{"compound": "RuAgCu", "space_group": "Imm2", "system": "at 3 GPa", "method": "LDA", "cell volume per atom [Å³ per atom]": 13.4}
{"compound": "Sr2ZrSnO6", "space_group": "P4/mmm, no. 123", "method": "SCAN", "calculated lowest direct bandgap [eV]": 3.401}
{"compound": "Ca2P", "space_group": "R-3m", "system": "-1.5% biaxial strain in the (0001) plane", "method": "PBE+D3(BJ)", "cell volume per atom [Å³ per atom]": 32.1}
{"compound": "Na2LiCoF6", "space_group": "P21/c", "method": "PBE+U", "cell parameter a [Å]": 5.402, "cell parameter along the b axis [Å]": 5.528, "unit cell dimension c [Å]": 9.380, "lattice parameter β (conventional cell) [°]": 124.6}
{"compound": "NiRu2Zn", "space_group": "P4/mmm", "method": "AM05", "cell volume per atom [Å³ per atom]": 12.5}
{"compound": "HfTiBr8", "space_group": "P2", "method": "PBE+D3(BJ)", "E_form [eV per atom]": -1.53}
{"compound": "RbGeBr3 (rubidium germanium bromide)", "space_group": "Pm-3m, no. 221", "system": "at 2 GPa", "method": "PW91", "remark": "without LO-TO splitting", "maximum zone-center phonon frequency (no LO-TO splitting) [1/cm]": 94}
{"compound": "dhcp gold", "method": "r2SCAN", "remark": "doubtful", "average vF [10⁵ m/s]": 13.27}
{"compound": "NbMoN2", "space_group": "P-6m2, no. 187", "system": "at 5 GPa", "method": "PBEsol", "electronic density of states near the Fermi level (within about 0.2 eV) [states/eV per atom]": 0.380}
{"compound": "Ti7IrSi8", "space_group": "Pm", "method": "MACE-MPA-0 (machine-learned potential)", "lowest zone-center optical phonon frequency (negative if imaginary) [1/cm]": 57.90}
{"compound": "In2CO", "space_group": "P-6m2, no. 187", "method": "PBEsol", "E_form [eV per atom]": -0.09}
{"compound": "θ-aluminum oxide", "system": "strained +3.38% in shear between [001] and [010]", "method": "MACE-MPA-0 (machine-learned potential)", "lowest zone-center optical phonon frequency (negative if imaginary) [1/cm]": 181.1}
{"compound": "GeSi3", "space_group": "Pmc21, no. 26", "method": "HSE06", "calculated Eg [eV]": 0.83}
{"compound": "CoNi", "space_group": "R-3m, no. 166", "method": "PBEsol", "cell volume per atom [Å³ per atom]": 10.3}
{"compound": "BaCuCoAs2", "space_group": "F222, no. 22", "method": "SevenNet-l3i5 (machine-learned potential)", "Voigt–Reuss–Hill shear modulus [GPa]": 17.87, "Young's modulus (Voigt–Reuss–Hill average) [GPa]": 48.64, "Poisson's ratio (Voigt–Reuss–Hill average)": 0.361, "longitudinal wave speed cL in a polycrystal [km s⁻¹]": 3.525, "vt (polycrystal) [km s⁻¹]": 1.646, "Debye temperature from elastic constants [K]": 201.2}
{"compound": "Hg2Ge2N3Cl3", "space_group": "R3, no. 146", "method": "PBEsol+D3", "CBM effective mass [m₀]": 0.12}
{"compound": "FeCrSiGe", "space_group": "P21, no. 4", "method": "WC", "electronic density of states near the Fermi level (within about 0.2 eV) [states/eV per atom]": 0.880, "spin polarization around the Fermi energy [%]": -10.25, "maximum site-projected spin moment [μ_B]": 0.657}
{"compound": "Ti5Se4", "space_group": "I4/m", "system": "+1.5% biaxial strain in the (001) plane", "method": "r2SCAN", "cell parameter a [Å]": 9.825, "unit cell dimension c [Å]": 3.466, "D_calc [g/cm3]": 5.512, "mean NN distance [Å]": 2.603, "minimum distance from Ti to its nearest neighbors [Å]": 2.590, "longest Ti–neighbour distance in the first coordination sphere [Å]": 2.866}
{"compound": "Sc4InN5", "space_group": "R-3m, no. 166", "system": "-1.5% [11-20] uniaxial strain", "method": "PBEsol", "remark": "doubtful: the gap is so narrow that the bands may be inverted", "hole effective mass mh* harmonically averaged over directions [m₀]": 0.389}
{"compound": "Li4TaBiV2O12", "space_group": "R3, no. 146", "system": "under biaxial strain of +1.6% in the (0001) plane", "method": "PBEsol", "energy relative to the unstrained structure [meV/atom]": 3.277, "mean in-plane stress (negative in compression) [GPa]": 3.221}
{"compound": "La3Ti2N3O4", "space_group": "I-4m2, no. 119", "system": "-1% [001] uniaxial strain", "method": "PBEsol", "CBM effective mass [m₀]": 0.43}
{"compound": "PdGe2", "space_group": "I4/mcm, no. 140", "method": "PBE", "electronic density of states near the Fermi level (within about 0.2 eV) [states/eV per atom]": 0.403}
{"compound": "AgAl3", "space_group": "P4/mmm", "method": "PET-OMAD-S (machine-learned potential)", "remark": "without LO-TO splitting", "maximum zone-center phonon frequency (no LO-TO splitting) [1/cm]": 292}
{"compound": "MgCdSe2", "space_group": "R3m, no. 160", "system": "under biaxial strain of +1% in the (10-10) plane", "method": "r2SCAN", "energy relative to the unstrained structure [meV/atom]": 1.238, "mean in-plane stress (negative in compression) [GPa]": 0.717}
{"compound": "HfZrTa2W2", "space_group": "Pmma, no. 51", "method": "PBEsol", "remark": "doubtful", "electronic density of states near the Fermi level (within about 0.4 eV) [states/eV per atom]": 0.905}
{"compound": "WSeS (tungsten sulfoselenide)", "system": "freestanding sheet", "method": "HSE06@PBE", "remark": "doubtful", "E_vac − E_VBM [eV]": 5.40}
{"compound": "NbO2 (niobium dioxide)", "space_group": "C2/m, no. 12", "method": "PBE", "electronic density of states near the Fermi level (within about 0.4 eV) [states/eV per atom]": 0.309}
{"compound": "Mn5Si3-type Zr5Si3", "space_group": "P63/mcm", "lab value": "density = 5.9 g/cm³, a = 7.88 Å (Mn5Si3 type, carbon-stabilised)", "method": "PBE", "D_calc [g/cm3]": 5.802, "mean NN distance [Å]": 2.751, "cell parameter a [Å]": 7.999, "unit cell dimension c [Å]": 5.582, "first-shell ⟨d⟩ at the Zr site [Å]": 3.128}
{"compound": "Sr2NCl (strontium nitride chloride)", "space_group": "R-3m, no. 166", "lab value": "volume = 22.81 Å³/atom (diffraction)", "method": "PET-MAD-S 1.6 (machine-learned potential)", "cell volume per atom [Å³ per atom]": 23.2}
{"compound": "KLiTa2O6", "space_group": "R3, no. 146", "system": "at 9 GPa", "method": "MACE-MPA-0 (machine-learned potential)", "cell volume per atom [Å³ per atom]": 11.7}
{"compound": "La4Rh3", "space_group": "I-43d, no. 220", "system": "under biaxial strain of +1.5% in the (110) plane", "lab value": "unstrained La4Rh3 (I-43d): volume = 25.70 Å³/atom (diffraction)", "method": "PBE", "cell volume per atom [Å³ per atom]": 26.7}
{"compound": "ScAl3O6", "space_group": "P-3m1", "system": "-3% biaxial strain in the (0001) plane, other dimensions held", "method": "GW (G0W0 from PBE)", "calculated Eg [eV]": 6.92}